Relaxed structures from a DFT study of Au on Ge's site in GeO2 (P3121)

They can include metastable forms and reference structures, such as a clean host or a free molecule. Learned potentials proposed many of the starting structures, and made any amorphous part.

A periodic cell (AuGe23O48, atomic moments summing to 0.9 μB), relaxed in r2SCAN with forces of up to 0.23 eV/Å left:
72
Lattice="-4.9875 -8.6387 0 -9.9751 0 0 0 0 -11.3487" pbc="T T T"
Ge -10.948 -1.99 -11.263
O -6.299 -0.157 -11.016
O -4.238 -4.768 -10.786
O -9.223 -4.735 -10.797
O -1.612 -0.411 -10.833
O -13.965 -7.625 -10.211
O -8.704 -7.351 -9.976
O -6.198 -2.83 -10.035
O -11.274 -3.082 -9.916
Au -7.695 -0.452 -9.624
Ge -5.285 -4.254 -9.463
Ge -2.666 -0.022 -9.468
Ge -10.268 -4.441 -9.401
O -11.317 -5.801 -8.985
O -6.373 -5.548 -8.966
O -3.703 -1.361 -9.001
O -9.175 -1.153 -8.535
O -11.563 -8.581 -8.007
O -6.748 -8.22 -8.027
O -9.292 -4.02 -7.99
O -4.3 -3.906 -8.041
Ge -11.107 -6.9 -7.608
Ge -6.15 -6.632 -7.575
Ge -3.613 -2.363 -7.555
Ge -8.741 -2.44 -7.405
O -9.416 -6.969 -7.106
O -4.457 -6.836 -7.144
O -7.019 -2.677 -7.058
O -1.97 -2.639 -6.983
O -11.904 -6.177 -6.2
O -6.975 -5.984 -6.155
O -4.491 -1.625 -6.212
O -9.445 -1.905 -5.881
Ge -3.616 -6.256 -5.71
Ge -8.658 -6.229 -5.692
Ge -6.152 -1.927 -5.71
Ge -1.188 -1.968 -5.546
O -9.293 -4.677 -5.162
O -4.168 -4.658 -5.212
O -6.822 -0.383 -5.198
O -1.739 -0.342 -5.172
O -13.833 -7.314 -4.311
O -8.826 -7.287 -4.282
O -6.223 -2.948 -4.272
O -11.362 -3.017 -4.135
Ge -12.773 -8.614 -3.774
Ge -7.736 -8.566 -3.784
Ge -5.157 -4.264 -3.799
Ge -10.21 -4.29 -3.701
O -6.253 -5.551 -3.308
O -3.692 -1.332 -3.3
O -11.25 -5.617 -3.216
O -8.824 -1.256 -3.145
O -11.712 -8.25 -2.41
O -6.733 -8.187 -2.386
O -4.087 -3.95 -2.424
O -9.105 -3.928 -2.361
Ge -3.346 -2.424 -1.961
Ge -6.072 -6.625 -1.926
Ge -11.076 -6.711 -1.846
Ge -8.473 -2.373 -1.826
O -4.383 -6.842 -1.504
O -6.757 -2.543 -1.458
O -9.388 -6.94 -1.405
O -1.677 -2.618 -1.419
O -11.904 -6.007 -0.451
O -6.892 -5.969 -0.502
O -4.136 -1.777 -0.514
O -9.21 -1.804 -0.292
Ge -5.837 -1.817 -0.127
Ge -13.578 -6.314 -0.005
Ge -8.554 -6.265 -0.002

A periodic cell (AuGe23O48, atomic moments summing to 0.9 μB), relaxed in r2SCAN with forces of up to 0.29 eV/Å left:
72
Lattice="-4.9875 -8.6387 0 -9.9751 0 0 0 0 -11.3487" pbc="T T T"
Ge -13.545 -6.321 -11.295
Ge -10.899 -1.961 -11.206
O -6.385 -0.24 -11.095
O -4.242 -4.756 -10.816
O -9.219 -4.731 -10.81
O -1.552 -0.381 -10.786
O -6.189 -2.873 -10.083
O -8.742 -7.374 -10.044
O -13.8 -7.404 -9.925
O -11.291 -3.121 -9.945
Au -7.84 -0.678 -9.803
Ge -5.295 -4.292 -9.481
Ge -2.707 -0.026 -9.488
Ge -10.294 -4.489 -9.424
O -11.387 -5.821 -9.077
O -3.715 -1.402 -9.06
O -6.4 -5.573 -8.99
O -9.298 -1.368 -8.683
O -6.747 -0.012 -8.224
O -6.855 -8.223 -8.014
O -9.349 -4.125 -7.972
O -4.336 -3.925 -8.045
Ge -11.268 -6.991 -7.752
Ge -6.26 -6.632 -7.569
Ge -3.66 -2.368 -7.583
Ge -8.809 -2.522 -7.431
O -9.584 -7.049 -7.172
O -4.6 -6.887 -7.073
O -7.084 -2.72 -7.077
O -2.029 -2.63 -6.97
O -12.004 -6.253 -6.312
O -4.566 -1.603 -6.278
O -7.154 -5.961 -6.21
O -9.492 -1.901 -5.93
Ge -8.841 -6.249 -5.779
Ge -3.679 -6.261 -5.719
Ge -6.209 -1.948 -5.746
Ge -1.232 -1.927 -5.558
O -6.921 -0.412 -5.262
O -9.406 -4.676 -5.207
O -4.165 -4.637 -5.232
O -1.746 -0.287 -5.191
O -13.83 -7.273 -4.272
O -8.919 -7.289 -4.34
O -6.211 -2.935 -4.282
O -11.372 -2.945 -4.114
Ge -12.777 -8.599 -3.793
Ge -7.763 -8.498 -3.818
Ge -5.107 -4.219 -3.792
Ge -10.233 -4.242 -3.707
O -6.167 -5.525 -3.279
O -3.662 -1.299 -3.317
O -11.273 -5.569 -3.231
O -8.823 -1.219 -3.101
O -11.647 -8.245 -2.487
O -6.769 -8.127 -2.412
O -9.115 -3.883 -2.365
O -3.998 -3.906 -2.445
Ge -3.254 -2.376 -1.984
Ge -11.077 -6.693 -1.887
Ge -6.027 -6.615 -1.906
Ge -8.428 -2.354 -1.816
O -9.383 -6.906 -1.456
O -6.719 -2.592 -1.488
O -4.379 -6.949 -1.403
O -1.58 -2.518 -1.413
O -11.901 -6 -0.493
O -6.886 -5.943 -0.509
O -4.081 -1.764 -0.535
Ge -5.782 -1.858 -0.16
O -9.115 -1.749 -0.21
Ge -8.551 -6.255 -0.042

A periodic cell (AuGe23O48, charge +2, atomic moments summing to 2.7 μB), relaxed in r2SCAN with forces of up to 0.16 eV/Å left:
72
Lattice="-4.9875 -8.6387 0 -9.9751 0 0 0 0 -11.3487" pbc="T T T"
Ge -8.74 -6.281 -11.294
Ge -1.213 -1.943 -11.287
O -7.325 -0.629 -11.257
O -9.359 -4.695 -10.856
O -1.869 -0.369 -10.853
O -4.106 -4.485 -10.789
O -12.356 -6.848 -10.151
O -8.894 -7.306 -9.863
O -6.37 -3.049 -9.915
O -11.254 -2.917 -9.817
Au -12.575 -8.592 -9.471
Ge -7.823 -8.632 -9.412
Ge -10.216 -4.262 -9.382
Ge -5.239 -4.321 -9.431
O -6.171 -5.759 -9.054
O -8.454 -1.577 -8.939
O -3.874 -1.329 -8.923
O -11.256 -5.581 -8.792
O -6.758 -8.29 -8.044
O -9.145 -4.029 -8.001
O -4.276 -3.961 -8.007
O -12.042 -8.122 -7.68
Ge -6.105 -6.727 -7.57
Ge -3.607 -2.4 -7.54
Ge -11.124 -6.611 -7.359
Ge -8.467 -2.51 -7.414
O -4.43 -6.909 -7.071
O -1.917 -2.641 -7.121
O -9.474 -7.029 -6.96
O -6.833 -2.791 -6.863
O -6.921 -6.019 -6.175
O -9.403 -1.685 -6.176
O -11.995 -5.831 -6.059
O -4.359 -1.723 -6.083
Ge -11.084 -1.956 -5.714
Ge -8.564 -6.301 -5.622
Ge -3.668 -6.277 -5.611
Ge -6.007 -1.97 -5.532
O -9.176 -4.701 -5.208
O -1.732 -0.394 -5.187
O -6.711 -0.413 -5.121
O -4.291 -4.729 -5.034
O -13.842 -7.397 -4.261
O -11.329 -3.03 -4.329
O -8.743 -7.345 -4.206
O -6.197 -2.937 -4.05
Ge -10.326 -4.404 -3.903
Ge -7.815 -0.099 -3.778
Ge -2.761 -0.097 -3.797
Ge -5.367 -4.427 -3.699
O -11.253 -5.857 -3.55
O -8.83 -1.467 -3.337
O -3.832 -1.431 -3.316
O -6.438 -5.718 -3.232
O -11.832 -8.324 -2.361
O -9.487 -4.084 -2.384
O -6.789 -8.412 -2.333
O -4.285 -4.074 -2.194
Ge -11.111 -6.758 -2.046
Ge -8.775 -2.547 -1.944
Ge -6.289 -6.811 -1.835
Ge -3.743 -2.319 -1.816
O -7.139 -2.986 -1.417
O -9.557 -7.062 -1.304
O -4.58 -6.83 -1.334
O -2.151 -2.717 -1.229
O -11.998 -5.692 -0.911
Ge -3.734 -5.373 -0.876
O -9.561 -1.761 -0.568
O -7.074 -6.059 -0.46
O -4.745 -1.66 -0.543
Ge -6.374 -2.16 -0.079

A periodic cell (AuGe23O48, charge +2, atomic moments summing to 2.7 μB), relaxed in r2SCAN:
72
Lattice="-4.9875 -8.6387 0 -9.9751 0 0 0 0 -11.3487" pbc="T T T"
Ge -8.63 -6.275 -11.34
Ge -11.101 -1.978 -11.343
O -9.309 -4.728 -10.854
O -1.708 -0.383 -10.853
O -6.357 -0.161 -10.918
O -4.265 -4.799 -10.764
O -14.006 -7.813 -10.512
O -6.282 -2.893 -9.99
O -8.801 -7.342 -9.943
O -11.373 -3.034 -9.944
Ge -10.32 -4.356 -9.461
Au -7.619 -0.021 -9.457
Ge -2.738 -0.01 -9.457
Ge -5.332 -4.293 -9.441
O -6.383 -5.621 -8.971
O -3.786 -1.347 -8.996
O -11.286 -5.743 -8.913
O -8.996 -0.827 -8.354
O -6.727 -8.261 -8.052
O -9.249 -3.845 -8.143
O -11.304 -8.509 -8.029
O -4.336 -3.928 -8.034
Ge -6.132 -6.676 -7.563
Ge -3.64 -2.381 -7.572
Ge -10.959 -6.772 -7.507
Ge -8.699 -2.377 -7.382
O -4.41 -6.86 -7.197
O -9.275 -6.866 -7.076
O -6.988 -2.588 -7.072
O -1.975 -2.643 -7.05
O -4.466 -1.639 -6.194
O -11.882 -6.185 -6.139
O -6.865 -5.993 -6.107
O -9.501 -1.79 -5.945
Ge -13.594 -6.28 -5.72
Ge -6.115 -1.923 -5.661
Ge -8.542 -6.192 -5.605
Ge -1.252 -1.964 -5.588
O -4.188 -4.695 -5.198
O -9.256 -4.644 -5.173
O -6.825 -0.389 -5.184
O -1.836 -0.362 -5.184
O -13.87 -7.348 -4.34
O -6.286 -3.016 -4.296
O -8.85 -7.275 -4.247
O -11.386 -3.036 -4.198
Ge -7.836 -8.637 -3.786
Ge -5.239 -4.35 -3.816
Ge -7.835 -0.009 -3.778
Ge -10.241 -4.3 -3.737
O -11.296 -5.626 -3.256
O -6.376 -5.614 -3.35
O -3.846 -1.377 -3.334
O -8.88 -1.302 -3.201
O -11.796 -8.268 -2.384
O -6.842 -8.277 -2.374
O -9.181 -3.962 -2.361
O -4.245 -4.002 -2.387
Ge -6.232 -6.687 -1.962
Ge -3.534 -2.448 -1.968
Ge -11.114 -6.723 -1.896
Ge -8.596 -2.387 -1.837
O -4.513 -6.888 -1.585
O -1.857 -2.639 -1.461
O -9.456 -6.99 -1.381
O -6.881 -2.501 -1.429
O -11.979 -6.076 -0.472
O -6.964 -6.01 -0.502
O -4.278 -1.769 -0.503
O -9.375 -1.815 -0.349
Ge -3.714 -6.279 -0.152
Ge -5.96 -1.893 -0.068

A periodic cell (AuGe23O48, charge +2, atomic moments summing to 2.7 μB), relaxed in r2SCAN:
72
Lattice="-4.9875 -8.6387 0 -9.9751 0 0 0 0 -11.3487" pbc="T T T"
Ge -8.586 -6.273 -11.337
Ge -1.144 -1.958 -11.299
O -7.302 -0.577 -11.221
O -9.21 -4.697 -10.855
O -4.192 -4.506 -10.884
O -1.72 -0.373 -10.806
O -8.818 -7.323 -9.932
O -13.141 -6.823 -9.917
O -6.256 -2.939 -9.912
O -11.192 -2.97 -9.845
Ge -10.183 -4.348 -9.437
Ge -5.198 -4.286 -9.435
Au -7.79 -0.011 -9.436
Ge -2.777 -0.004 -9.434
O -6.168 -5.697 -9.037
O -8.325 -1.785 -8.958
O -11.232 -5.702 -8.942
O -3.824 -1.33 -8.944
O -6.728 -8.265 -8.051
O -9.176 -4.133 -7.992
O -4.224 -3.95 -8.013
O -12.28 -8.086 -7.651
Ge -6.133 -6.684 -7.566
Ge -3.604 -2.373 -7.53
Ge -11.227 -6.588 -7.417
Ge -8.492 -2.649 -7.347
O -1.916 -2.591 -7.091
O -9.601 -7.068 -6.971
O -4.483 -6.892 -6.979
O -6.831 -2.801 -6.855
O -7.033 -5.964 -6.243
O -9.412 -1.678 -6.217
O -12.034 -5.779 -6.099
O -4.392 -1.667 -6.113
Ge -8.659 -6.293 -5.668
Ge -1.123 -1.884 -5.688
Ge -3.699 -6.176 -5.56
Ge -6.026 -1.933 -5.527
O -9.256 -4.676 -5.271
O -6.722 -0.356 -5.152
O -1.711 -0.31 -5.178
O -4.362 -4.625 -5.095
O -11.297 -2.949 -4.291
O -13.782 -7.29 -4.199
O -8.748 -7.286 -4.218
O -6.281 -2.898 -4.074
Ge -10.297 -4.331 -3.884
Ge -12.737 -8.637 -3.754
Ge -7.702 -8.628 -3.754
Ge -5.311 -4.299 -3.644
O -11.241 -5.756 -3.475
O -8.791 -1.345 -3.301
O -3.77 -1.325 -3.294
O -6.287 -5.691 -3.214
O -11.709 -8.272 -2.359
O -9.343 -4.018 -2.433
O -6.688 -8.32 -2.335
O -4.262 -3.946 -2.265
Ge -10.996 -6.698 -2.008
Ge -8.676 -2.474 -1.953
Ge -3.67 -2.332 -1.853
Ge -6.091 -6.753 -1.816
O -9.371 -6.98 -1.406
O -7.033 -2.873 -1.426
O -4.417 -6.984 -1.252
O -2.04 -2.656 -1.287
O -11.808 -5.781 -0.714
O -9.463 -1.777 -0.527
O -4.614 -1.574 -0.541
O -6.9 -6.044 -0.422
Ge -3.477 -5.969 -0.18
Ge -6.236 -2.071 -0.095

A periodic cell (AuGe23O48, charge +4, net moment 3 μB), relaxed in HSE06 with forces of up to 0.37 eV/Å left:
72
Lattice="-4.9875 -8.6387 0 -9.9751 0 0 0 0 -11.3487" pbc="T T T"
Ge -11.055 -1.941 -11.346
O -1.767 -0.405 -10.855
O -9.386 -4.805 -10.765
O -4.235 -4.52 -10.836
O -9.084 -7.605 -10.043
O -6.257 -2.798 -10.019
O -11.203 -2.903 -9.896
Au -10.982 -8.409 -9.606
Ge -5.319 -4.196 -9.498
Ge -2.728 -0.076 -9.457
Ge -10.291 -4.276 -9.38
O -8.679 -1.221 -9.185
O -8.258 -0.122 -9.186
O -6.316 -5.545 -9.049
O -3.811 -1.31 -8.914
O -11.321 -5.578 -8.82
O -6.81 -8.095 -8.133
O -9.147 -3.947 -8.106
O -4.362 -3.895 -8.083
O -11.09 -8.166 -7.746
Ge -6.09 -6.576 -7.662
Ge -3.691 -2.402 -7.536
Ge -11.045 -6.413 -7.322
O -4.431 -6.814 -7.198
O -2.042 -2.627 -7.054
O -9.35 -6.561 -7.009
O -7.002 -2.908 -6.698
Ge -8.684 -3.217 -6.633
O -6.811 -5.966 -6.173
O -4.515 -1.681 -6.19
O -9.554 -1.818 -6.145
O -12.033 -5.939 -6.03
Ge -3.743 -6.266 -5.69
Ge -1.258 -1.91 -5.678
Ge -8.414 -6.214 -5.606
Ge -6.076 -1.98 -5.519
O -9.057 -4.504 -5.254
O -6.828 -0.456 -5.192
O -1.814 -0.343 -5.22
O -4.317 -4.745 -5.068
O -13.929 -7.402 -4.397
O -8.72 -7.238 -4.257
O -11.348 -3.006 -4.314
O -6.094 -2.906 -4.032
Ge -7.876 -0.029 -3.869
Ge -7.757 -8.637 -3.811
Ge -10.241 -4.215 -3.803
Ge -5.306 -4.399 -3.703
O -11.086 -5.689 -3.539
O -3.72 -1.402 -3.37
O -8.823 -1.377 -3.313
O -6.452 -5.563 -3.147
O -11.894 -8.169 -2.517
O -6.817 -8.287 -2.392
O -9.261 -3.935 -2.418
O -4.128 -4.072 -2.27
Ge -11.187 -6.661 -2.094
Ge -3.472 -2.36 -1.957
Ge -8.637 -2.384 -1.915
Ge -6.329 -6.729 -1.835
O -6.989 -2.739 -1.459
O -9.643 -7.001 -1.385
O -4.651 -6.758 -1.37
O -1.876 -2.66 -1.385
O -12.073 -5.739 -0.881
Ge -3.77 -5.363 -0.894
O -4.382 -1.807 -0.606
O -9.406 -1.728 -0.492
O -7.173 -6.194 -0.403
Ge -6.054 -2.022 -0.222
Ge -8.848 -6.311 -0.027
O -6.451 -0.276 -0.005

A periodic cell (AuGe23O48, charge +3, net moment 2 μB), relaxed in HSE06 with forces of up to 0.14 eV/Å left:
72
Lattice="-4.9875 -8.6387 0 -9.9751 0 0 0 0 -11.3487" pbc="T T T"
Ge -8.732 -6.297 -11.334
Ge -11.033 -1.956 -11.311
O -9.335 -4.772 -10.796
O -4.141 -4.589 -10.811
O -1.742 -0.423 -10.847
O -6.278 -2.917 -10.062
O -8.92 -7.459 -10.017
O -11.175 -2.938 -9.878
Au -11.358 -8.54 -9.536
Ge -5.275 -4.244 -9.522
O -8.777 -0.02 -9.451
Ge -2.743 -0.006 -9.48
Ge -10.247 -4.318 -9.391
O -6.245 -5.607 -9.062
O -3.815 -1.266 -8.943
O -11.303 -5.592 -8.84
O -9.214 -0.936 -8.847
O -6.757 -8.148 -8.126
O -9.105 -4.003 -8.105
O -4.351 -3.869 -8.101
O -11.519 -8.174 -7.702
Ge -6.077 -6.618 -7.655
Ge -3.689 -2.358 -7.583
Ge -11.105 -6.495 -7.362
O -4.427 -6.82 -7.149
O -2.049 -2.605 -7.071
O -9.424 -6.725 -7.003
O -6.992 -2.917 -6.669
Ge -8.67 -3.255 -6.635
O -6.871 -5.972 -6.221
O -4.512 -1.658 -6.217
O -12.012 -5.847 -6.061
O -9.544 -1.869 -6.11
Ge -8.469 -6.27 -5.658
Ge -3.692 -6.233 -5.681
Ge -1.261 -1.929 -5.686
Ge -6.063 -1.957 -5.525
O -9.071 -4.542 -5.284
O -6.804 -0.444 -5.152
O -1.784 -0.355 -5.206
O -4.311 -4.716 -5.087
O -13.862 -7.353 -4.367
O -8.689 -7.246 -4.255
O -11.362 -3.031 -4.324
O -6.044 -2.866 -4.025
Ge -12.82 -8.636 -3.827
Ge -7.721 -8.63 -3.797
Ge -10.237 -4.235 -3.829
Ge -5.277 -4.369 -3.711
O -11.036 -5.724 -3.545
O -3.688 -1.385 -3.337
O -8.817 -1.317 -3.266
O -6.407 -5.556 -3.186
O -11.814 -8.163 -2.496
O -9.244 -3.915 -2.465
O -6.764 -8.268 -2.394
O -4.086 -4.074 -2.277
Ge -11.086 -6.664 -2.069
Ge -6.271 -6.703 -1.858
Ge -8.621 -2.383 -1.909
Ge -3.455 -2.354 -1.929
O -6.974 -2.761 -1.485
O -9.531 -6.954 -1.381
O -4.581 -6.755 -1.427
O -1.855 -2.653 -1.369
O -12.006 -5.724 -0.9
Ge -3.706 -5.367 -0.914
O -4.384 -1.862 -0.576
O -7.075 -6.094 -0.452
O -9.382 -1.762 -0.469
Ge -6.069 -2.049 -0.211
O -6.474 -0.338 -0.009

A periodic cell (AuGe23O48, charge +2, net moment 3 μB), relaxed in HSE06 with forces of up to 0.16 eV/Å left:
72
Lattice="-4.9875 -8.6387 0 -9.9751 0 0 0 0 -11.3487" pbc="T T T"
Ge -8.648 -6.247 -11.329
Ge -11.044 -1.956 -11.305
O -6.634 -0.384 -11.337
O -9.316 -4.733 -10.829
O -4.046 -4.611 -10.8
O -1.732 -0.417 -10.838
O -6.285 -3.043 -10.102
O -8.743 -7.32 -9.972
O -11.239 -3 -9.925
Au -11.652 -8.598 -9.505
Ge -7.708 -8.614 -9.463
Ge -5.221 -4.288 -9.537
Ge -10.252 -4.332 -9.421
O -14.344 -8.63 -9.258
O -6.138 -5.689 -9.081
O -3.757 -1.282 -8.981
O -11.291 -5.593 -8.855
O -9.524 -1.088 -8.822
O -9.109 -3.995 -8.129
O -4.337 -3.865 -8.102
O -6.798 -8.159 -8.041
O -11.681 -8.207 -7.661
Ge -6.053 -6.644 -7.629
Ge -3.673 -2.345 -7.614
Ge -11.123 -6.582 -7.429
O -4.427 -6.841 -7.063
O -2.038 -2.597 -7.071
O -9.44 -6.799 -7.023
Ge -8.671 -3.239 -6.672
O -6.994 -2.903 -6.695
O -6.897 -5.926 -6.257
O -4.499 -1.663 -6.234
O -11.959 -5.828 -6.109
O -9.539 -1.883 -6.069
Ge -8.49 -6.277 -5.707
Ge -3.616 -6.212 -5.662
Ge -1.264 -1.935 -5.677
Ge -6.056 -1.952 -5.553
O -9.086 -4.552 -5.327
O -1.766 -0.362 -5.175
O -4.231 -4.685 -5.081
O -6.781 -0.45 -5.13
O -13.764 -7.298 -4.312
O -8.667 -7.227 -4.273
O -11.374 -3.049 -4.327
O -6.041 -2.878 -4.06
Ge -10.22 -4.24 -3.863
Ge -12.764 -8.621 -3.791
Ge -7.72 -8.613 -3.785
Ge -5.232 -4.354 -3.727
O -10.996 -5.735 -3.549
O -6.34 -5.58 -3.254
O -3.704 -1.353 -3.314
O -8.801 -1.262 -3.22
O -11.7 -8.175 -2.498
O -9.219 -3.896 -2.514
O -6.758 -8.24 -2.387
O -4.085 -4.053 -2.267
Ge -11.01 -6.663 -2.06
Ge -6.228 -6.674 -1.887
Ge -8.603 -2.38 -1.901
Ge -3.49 -2.323 -1.897
O -6.962 -2.77 -1.487
O -9.456 -6.936 -1.366
O -4.541 -6.749 -1.441
O -1.875 -2.611 -1.38
O -11.954 -5.702 -0.931
Ge -3.656 -5.371 -0.92
O -4.421 -1.844 -0.551
O -7.017 -5.978 -0.519
O -9.393 -1.794 -0.465
Ge -6.114 -2.032 -0.165

A periodic cell (AuGe23O48, charge +1), relaxed in HSE06 with forces of up to 0.25 eV/Å left:
72
Lattice="-4.9875 -8.6387 0 -9.9751 0 0 0 0 -11.3487" pbc="T T T"
Ge -8.839 -6.353 -11.31
Ge -11.081 -1.928 -11.314
O -9.366 -4.813 -10.757
O -4.232 -4.617 -10.799
O -1.804 -0.403 -10.84
O -6.307 -2.9 -10.06
O -9.047 -7.548 -10.009
O -11.268 -2.976 -9.942
Au -11.439 -8.488 -9.481
Ge -5.306 -4.194 -9.486
Ge -7.756 -8.629 -9.445
Ge -10.284 -4.288 -9.37
O -8.7 -1.425 -9.096
O -8.348 -0.101 -9.094
O -6.297 -5.523 -8.968
O -3.753 -1.294 -8.884
O -11.291 -5.558 -8.761
O -6.755 -8.088 -8.135
O -4.304 -3.862 -8.102
O -9.192 -3.84 -8.094
O -11.306 -8.176 -7.572
Ge -6.062 -6.581 -7.599
Ge -3.596 -2.386 -7.539
Ge -8.543 -2.338 -7.549
Ge -10.97 -6.517 -7.321
O -4.383 -6.756 -7.18
O -1.94 -2.635 -7.08
O -9.256 -6.491 -7.033
O -6.92 -2.617 -7.007
O -9.434 -1.638 -6.231
O -6.754 -6.025 -6.087
O -4.405 -1.762 -6.129
O -11.927 -5.884 -6.017
Ge -13.584 -6.275 -5.696
Ge -11.059 -1.972 -5.713
Ge -8.411 -6.156 -5.572
Ge -6.055 -1.96 -5.636
O -1.74 -0.447 -5.207
O -6.717 -0.468 -5.093
O -4.221 -4.783 -5.017
O -8.955 -4.624 -4.967
O -13.868 -7.448 -4.44
O -8.73 -7.374 -4.351
O -11.201 -3.038 -4.349
O -6.157 -2.998 -4.214
Ge -2.771 -0.086 -3.868
Ge -5.328 -4.427 -3.759
Ge -10.183 -4.319 -3.774
Ge -7.847 -0.072 -3.846
O -11.202 -5.677 -3.422
O -3.738 -1.46 -3.352
O -8.834 -1.391 -3.301
O -6.471 -5.581 -3.178
O -11.897 -8.197 -2.487
O -6.844 -8.312 -2.431
O -4.185 -4.092 -2.259
O -9.379 -3.934 -2.282
Ge -11.21 -6.696 -2.015
Ge -6.368 -6.753 -1.869
Ge -8.668 -2.403 -1.889
Ge -3.543 -2.37 -1.899
O -7.009 -2.736 -1.474
O -9.632 -6.974 -1.369
O -4.679 -6.777 -1.434
O -1.938 -2.639 -1.354
Ge -3.814 -5.389 -0.902
O -12.126 -5.792 -0.817
O -4.464 -1.848 -0.564
O -9.463 -1.684 -0.518
O -7.176 -6.19 -0.443
Ge -6.173 -1.931 -0.178
O -6.687 -0.306 -0.004

A periodic cell (AuGe23O48, net moment 1 μB), relaxed in HSE06 with forces of up to 0.28 eV/Å left:
72
Lattice="-4.9875 -8.6387 0 -9.9751 0 0 0 0 -11.3487" pbc="T T T"
Ge -11.116 -2.005 -11.335
O -6.354 -0.167 -10.975
O -9.298 -4.774 -10.825
O -1.746 -0.456 -10.841
O -4.243 -4.94 -10.721
O -13.936 -7.941 -10.598
O -6.205 -2.941 -10.053
O -8.726 -7.347 -9.975
O -11.348 -3.086 -9.983
Ge -5.274 -4.306 -9.473
Au -7.536 -0.001 -9.452
Ge -2.7 0.001 -9.459
Ge -10.262 -4.333 -9.443
O -11.197 -5.692 -8.859
O -6.362 -5.549 -8.93
O -3.73 -1.298 -8.945
O -8.948 -0.697 -8.31
O -9.222 -3.699 -8.202
O -6.737 -8.179 -8.075
O -4.309 -3.866 -8.091
O -11.325 -8.474 -7.941
Ge -6.13 -6.631 -7.579
Ge -3.643 -2.353 -7.568
Ge -10.964 -6.783 -7.51
Ge -8.684 -2.217 -7.462
O -4.441 -6.761 -7.181
O -7.026 -2.573 -7.06
O -9.304 -6.82 -7.047
O -2.015 -2.623 -7.014
O -11.906 -6.2 -6.169
O -4.5 -1.683 -6.207
O -6.882 -6.02 -6.126
O -9.499 -1.894 -5.963
Ge -13.585 -6.29 -5.727
Ge -6.143 -1.935 -5.701
Ge -8.531 -6.21 -5.613
Ge -1.207 -2.014 -5.594
O -4.161 -4.741 -5.158
O -9.233 -4.706 -5.125
O -6.806 -0.438 -5.133
O -1.791 -0.442 -5.15
O -13.842 -7.392 -4.404
O -8.762 -7.318 -4.292
O -6.229 -3.02 -4.346
O -11.338 -3.08 -4.227
Ge -7.758 -8.637 -3.786
Ge -5.216 -4.328 -3.834
Ge -7.815 0 -3.784
Ge -10.206 -4.308 -3.732
O -6.346 -5.557 -3.338
O -3.768 -1.323 -3.283
O -11.218 -5.618 -3.22
O -8.851 -1.249 -3.164
O -11.797 -8.2 -2.434
O -6.785 -8.193 -2.418
O -9.15 -3.898 -2.407
O -4.245 -3.928 -2.44
Ge -6.193 -6.624 -1.972
Ge -3.542 -2.423 -1.956
Ge -11.134 -6.703 -1.865
Ge -8.597 -2.35 -1.839
O -4.511 -6.752 -1.604
O -9.491 -6.956 -1.361
O -1.895 -2.619 -1.437
O -6.918 -2.444 -1.396
O -7.005 -6.018 -0.552
O -12.017 -6.068 -0.504
O -4.319 -1.804 -0.526
O -9.428 -1.88 -0.384
Ge -13.675 -6.426 -0.102
Ge -5.977 -1.856 -0.057
Ge -8.633 -6.287 -0.001

A periodic cell (AuGe23O48, charge -1), relaxed in HSE06 with forces of up to 0.22 eV/Å left:
72
Lattice="-4.9875 -8.6387 0 -9.9751 0 0 0 0 -11.3487" pbc="T T T"
Ge -11.123 -2.031 -11.322
O -6.271 -0.078 -10.912
O -9.301 -4.778 -10.815
O -1.752 -0.474 -10.848
O -14.009 -7.973 -10.685
O -4.251 -4.945 -10.731
O -6.194 -2.916 -10.06
O -8.672 -7.32 -9.965
O -11.353 -3.11 -9.971
Ge -7.671 -8.638 -9.459
Ge -5.274 -4.282 -9.496
Au -7.634 -0.005 -9.457
Ge -10.262 -4.355 -9.418
O -3.679 -1.321 -8.954
O -11.191 -5.715 -8.853
O -6.367 -5.524 -8.94
O -9.229 -3.696 -8.189
O -9.02 -0.664 -8.222
O -6.742 -8.16 -8.07
O -4.31 -3.862 -8.101
O -11.253 -8.559 -8.005
Ge -10.978 -6.899 -7.562
Ge -6.137 -6.606 -7.592
Ge -3.635 -2.358 -7.568
Ge -8.706 -2.187 -7.465
O -4.453 -6.721 -7.193
O -9.316 -6.835 -7.06
O -7.05 -2.591 -7.057
O -2.016 -2.641 -6.991
O -11.896 -6.246 -6.206
O -4.494 -1.694 -6.206
O -6.901 -6.01 -6.138
O -9.487 -1.965 -5.915
Ge -13.566 -6.297 -5.746
Ge -6.151 -1.924 -5.733
Ge -8.554 -6.22 -5.636
Ge -1.196 -2.041 -5.573
O -4.139 -4.75 -5.157
O -9.241 -4.724 -5.11
O -1.776 -0.462 -5.14
O -6.799 -0.434 -5.128
O -13.843 -7.405 -4.426
O -6.216 -3.005 -4.366
O -8.754 -7.328 -4.306
O -11.347 -3.101 -4.202
Ge -5.211 -4.316 -3.852
Ge -7.748 -8.637 -3.787
Ge -7.813 -0.001 -3.783
Ge -10.2 -4.321 -3.712
O -6.356 -5.537 -3.363
O -3.758 -1.316 -3.271
O -11.204 -5.634 -3.2
O -8.853 -1.238 -3.143
O -4.253 -3.912 -2.454
O -11.794 -8.201 -2.435
O -6.771 -8.172 -2.429
O -9.127 -3.889 -2.408
Ge -6.183 -6.597 -1.992
Ge -3.562 -2.416 -1.934
Ge -11.14 -6.714 -1.832
Ge -8.576 -2.342 -1.82
O -4.499 -6.682 -1.65
O -9.483 -6.945 -1.363
O -1.912 -2.631 -1.426
O -6.907 -2.398 -1.358
O -7.005 -6 -0.574
O -12.038 -6.048 -0.507
O -4.326 -1.789 -0.516
O -9.439 -1.919 -0.373
Ge -13.695 -6.454 -0.1
Ge -8.625 -6.282 0
Ge -5.987 -1.737 -0.007
